Computed values

Formula, Space group, System, expt., Method, Volume [Å³/atom]
MgTe (magnesium telluride), R3m, -0.5% isotropic strain within the (0001) plane, unstrained MgTe (P63mc): volume = 33.00 Å³/atom (diffraction), mBEEF, 34
Mg4ZnCdO6, C2/m, -, -, r2SCAN+D3(BJ), 10
HfZrGe2As2, P4mm, -, -, OFR2, 18
In2Ga2AlAs5, I-4m2, -, -, HISS, 25
WAs2, P63/mmc, -, -, AM05, 19
Zn3Ge, Pm-3m, -, -, vdW-DF3-opt2, 16
LiAgGa2S4, I-42m, +1.2% biaxial strain in the (001) plane, -, r²SCAN, 21
Co3NiMn4, Im-3m, -, -, HSE, 13
Li2LaLuTe4, P2/m, -, -, r²SCAN, 30
DyV2O6, P-31m, -, -, CHGNet 0.3.0 (machine-learned potential), 12
Au2In2Sb, P-3m1, -3% axial strain in the [11-20] direction, -, PET-OMAD-S (machine-learned potential), 23
Ga2PBi, P3m1, -, -, MS-PBEl, 26
CoB (cobalt monoboride), Cmcm, -, CoB (Pnma): volume = 7.86 Å³/atom (diffraction), SCAN+rVV10, 8
RbNbSe3, Cmc2_1, -1% isotropic strain within the (001) plane, -, GGA-PBEsol, 27
MgZnS2, R3m, -, -, PET-OMAD-S (machine-learned potential), 21
Sr2Ni3P4, P-4m2, -, -, LDA, 16